DFT results

| Compound | Space group | Method | Volume [Å³/atom] | observed |
|---|---|---|---|---|
| CaLaY2 | R-3m | DFT-r2SCAN | 36.2 | - |
| Cr₂GeSe₄ | No. 62 | DFT-r2SCAN | 22.0 | - |
| Al₅Zn₃La₂ | No. 72 | DFT-r2SCAN | 20.1 | - |
| Zn₂Cu | No. 63 | DFT-r2SCAN | 12.9 | - |
| MoCaNa₂F₈ | No. 47 | r2SCAN+U | 12.4 | - |
| MoZnO₄ | No. 15 | r2SCAN+rVV10 | 11.7 | MoZnO4 (P-1): volume 14.27 Å³/atom (diffraction) |
| AgCs₅PoO₂ | No. 123 | r2SCAN+rVV10 | 38.6 | - |
| V11Co | Immm | DFT-r2SCAN | 12.9 | - |